DFT results

Crystal & Space group & System & expt. & Method & Remark & Result \\
\hline
chalcopyrite InAgSe$_{2}$(110) surface & I-42d & 6.4 Å thick layer & - & DFT-LDA & - & surface energy σ 0.4 J/m² \\
vacancy-ordered double perovskite Rb2SnCl6 & Fm-3m & Bi substituting for Sn, 1 in 4 & - & r²SCAN & - & unit-cell edge length a 10.23 Å; average nearest-neighbor distance at the 6-coordinate dopant site 2.599 Å; volume change per atom 1.471 % \\
Ru$_{3}$TiO$_{8}$ & R-3 & H$_\text{i}^{0}$, 24 atoms per supercell & - & GGA-PBEsol & - & near-Fermi-level density of states (DOS, window half-width ≈ 0.4 eV) 0.612 states/eV per atom \\
MgCd2Te3 & P3m1 & (11-20) surface, 4.6 Å film & - & GGA-PBE & - & average nearest-neighbor distance 2.761 Å; extent of the slab's atomic coordinates along the surface normal 2.847 Å; min. internuclear distance 2.738 Å \\
sudovikovite (PtSe$_{2}$) & - & atomically thin sheet, 3 monolayers & - & DFT-LDA & - & near-Fermi-level density of states (DOS, window half-width ≈ 0.2 eV) 0.184 states/eV per atom \\
TiHfO$_{4}$ & Pc & - & TiHfO4 (orthorhombic, Pbcn): optical gap = 3.42 eV (nanostructure, nanocrystalline sputtered film, allowed indirect transition, optical transmission) & vdW-DF & - & calculated bandgap energy 3.0 eV \\
GaAlN2 & P3m1 & (11-20) surface, 9.5 Å film & - & HSE06@PBE & - & IP 6.7 eV \\
Mo$_{3}$W$_{2}$ & C2/m & - & - & GGA-PBE & - & ΔH$_{f}$ 0.0 eV atom⁻¹ \\
In$_{2}$Al$_{2}$BP$_{5}$(010) surface & Cm & 3.8 Å thick layer & - & DFT-LDA & - & IP 5.8 eV \\
Ti$_{2}$CaPbO$_{6}$ & Pmm2 & - & - & GGA-PBEsol & - & unit-cell edge length a 3.763 Å; cell parameter along the b axis 7.597 Å; c-axis length 4.394 Å \\
AlCrO$_{2}$Cl$_{2}$ & Pmm2 & N$_\text{O}$ (site 2 of 2), x_N = 12.5% & - & PBE+D3(BJ) & - & total magnetic moment per cell 11 Bohr magnetons; largest atomic spin magnetic moment 2.613 Bohr magnetons \\
Sn$_{2}$HfGeO$_{8}$ & Imm2 & Bi$_\text{Sn}$ (site 2 of 2), x_Bi = 25% & - & GGA-PBE & - & calculated highest occupied to lowest unoccupied eigenvalue gap 0.000 eV \\
CuNi$_{2}$(100) surface & I4/mmm & 4.9 Å thick layer & - & GGA-PBE & - & near-Fermi-level density of states (DOS, window half-width ≈ 0.2 eV) 1.568 states/eV per atom; near-E$_{F}$ spin polarization -77.91 %; largest atomic spin magnetic moment 0.665 Bohr magnetons \\
Zn$_{3}$Li(0001) surface & P6$_{3}$/mmc & 8.7 Å thick layer & - & GGA-PBE & - & average nearest-neighbor distance 2.727 Å; extent of the slab's atomic coordinates along the surface normal 7.130 Å; min. internuclear distance 2.713 Å \\
anti-CdI2-type Ti$_{2}$O(10-11) surface & P-3m1 & 11.4 Å thick layer & - & r²SCAN & - & surface energy σ 1.8 J/m² \\
CdGeI4 & Pm & sheet, 3 layers & - & LAK & - & E$_{vac}$ − E$_{CBM}$ 3.6 eV \\
SbP2 & P21/m & - & - & PBE+D3(BJ) & - & unit-cell edge length a 4.128 Å; cell parameter along the b axis 3.762 Å; c-axis length 7.807 Å; density 5.168 g/cm^3; average nearest-neighbor distance 2.407 Å; conventional unit cell angle β 103.1 degrees \\
H$_{4}$MgZnO$_{4}$ & C2/m & - & - & MACE-MPA-0+D3(BJ) (machine-learned potential) & - & ΔH$_{f}$ -1.6 eV atom⁻¹ \\
Al6P5N & P31m & - & - & GGA-PBE & - & V/N 19 Å³/atom \\
RhIrSr$_{2}$Ba$_{2}$O$_{8}$ & Amm2 & - & - & r2SCAN+rVV10 & - & magnetic moment per atom 0.1 μB per atom \\
C & R-3m & sheet, 3 layers & - & r2SCAN+rVV10 & - & cleavage energy E$_{cl}$ 0.4 J/m² \\
GaLaMg & P31m & Li$_\text{Mg}$, substituted fraction x = 1/9 & - & GGA-PBEsol & - & near-Fermi-level density of states (DOS, window half-width ≈ 0.4 eV) 0.527 states/eV per atom \\
BaSi & Cmcm & - & formation enthalpy = -100.2 kJ/mol (powder, Knudsen effusion vapour pressures) & revPBE+D3(BJ) & doubtful: it includes the strain energy of another functional's geometry & ΔH$_{f}$ -0.5 eV atom⁻¹ \\
WTaGeSi$_{3}$ & Amm2 & - & - & optB86b-vdW & doubtful: it includes the strain energy of another functional's geometry & ΔH$_{f}$ -0.3 eV atom⁻¹ \\
ScAu2 & I4/mmm & (001) surface, 4.4 Å film & - & GGA-PBE & - & surface energy σ 1.1 J/m² \\
Ta3NbS7Se & P3m1 & neutral S vacancy (site 7 of 7), 36-atom cell, from the pure elements & - & PBE+D3(BJ) & - & defect formation energy 2.7 eV \\
NiCoHfSi$_{2}$(100) surface & I-4m2 & 5.5 Å thick layer & - & GGA-PBEsol & - & magnetic moment per atom 0.1 μB per atom \\
LaY & R3m & neutral La vacancy (site 2 of 3), 24-atom cell, Y-rich & - & PET-OMAD-S (machine-learned potential) & - & defect formation energy 1.1 eV \\
Mg$_{2}$SSe(11-20) surface & P3m1 & 10.4 Å thick layer & - & GGA-PBEsol & - & IP 6.3 eV \\
H4 Li4 O10 S1 Se1 & P1 & - & - & MACE-MPA-0 (machine-learned potential) & - & V/N 12 Å³/atom \\
β-Si3N4 & P63/m & Al substituting for Si, 1 in 12 & - & SevenNet-l3i5 (machine-learned potential) & - & substitution energy E$_{sub}$ 1.2 eV \\
rutile SnO$_{2}$(100) surface & P4$_{2}$/mnm & 9.5 Å thick layer & SnO2 (P42/mnm): electron affinity = 5 eV & r²SCAN & - & E$_{vac}$ − E$_{CBM}$ 6.3 eV \\